Calculated properties

hexagonal LaCl3, -1.6% biaxial strain parallel to (0001) by PBE (remark: without LO-TO splitting) -> highest zone-center phonon 246 cm-1 [experimental value: unstrained LaCl3 (P63/m): highest zone-centre phonon 217 cm⁻¹ (Raman scattering)]